Simulation summary

orthorhombic ordered PbZr<sub>0.5</sub>Ti<sub>0.5</sub>O<sub>3</sub> (Pmm2, no. 25) by GGA-PBEsol => atomic volume 13.6 Å^3/atom
hexagonal Os<sub>2</sub>Zr (P6<sub>3</sub>/mmc, no. 194), under 4.5 GPa by GGA-PBE => atomic volume 16.7 Å^3/atom; vs experimental value: Os2Zr (P63/mmc) at ambient pressure: volume = 16.57 Å³/atom (diffraction)
Sc4RuZnGa2 (R-3m), -2.25% uniaxial strain along [0001], other dimensions held by GGA-PBE => calculated E<sub>gap</sub> 0.00 eV
monoclinic In<sub>5</sub>BN<sub>6</sub> (Cm, no. 8) by GGA-PBEsol => mean B-site bond distance (CN = 4) 1.760 angstrom
trigonal ordered AlTe<sub>0.375</sub>Se<sub>0.375</sub>S<sub>0.25</sub> (P3m1, no. 156) by PBE+D3(BJ) => CBM effective mass 0.54 mₑ
Tl2TeCl6 (Fm-3m) by GW (G₀W₀@PBE) => calculated E<sub>gap</sub> 3.32 eV
cubic NbO (Pm-3m, no. 221), (001) in-plane biaxial strain of -1% by GGA-PBEsol => ρ<sub>calc</sub> 7.491 g/cm^3, average nearest-neighbor distance 2.075 angstrom, smallest first-neighbour distance of niobium 2.075 angstrom, first-shell Nb bond distance (max.) 2.103 angstrom, strain along the (001) plane normal 0.366 %; vs experimental value: unstrained NbO (Pm-3m): density = 7.3 g/cm³ (X-ray)
rhombohedral CrCuSe<sub>2</sub> (R-3m, no. 166) by GGA-PBE => DOS within ~0.2 eV of E<sub>F</sub> 0.238 states/eV per atom, average Fermi velocity 4.053 10⁵ m/s, near-E<sub>F</sub> spin polarization 72.03 %, maximum local spin moment 2.923 μ_B
rhombohedral Ta<sub>2</sub>Si<sub>3</sub>C<sub>3</sub>Sn<sub>2</sub> (R3m, no. 160) by rev-vdW-DF2 => DOS within ~0.2 eV of E<sub>F</sub> 0.646 states/eV per atom
trigonal ordered Cd<sub>0.25</sub>Zn<sub>0.75</sub>O (P3m1, no. 156), (0001) in-plane biaxial strain of +1.5% by GGA-PBE => atomic volume 13.7 Å^3/atom
rock-salt ZrN (Fm-3m, no. 225) by GGA-PBE => elastic stiffness c44 121.4 GPa; vs experimental value: C44 = 138 GPa (295 K, neutron scattering)
Ti3GeO8 (Cmmm), -1.2% biaxial strain in the (010) plane by GGA-PBE => first-shell Ge bond distance (max.) 1.927 angstrom, strain along the (010) plane normal 0.414 %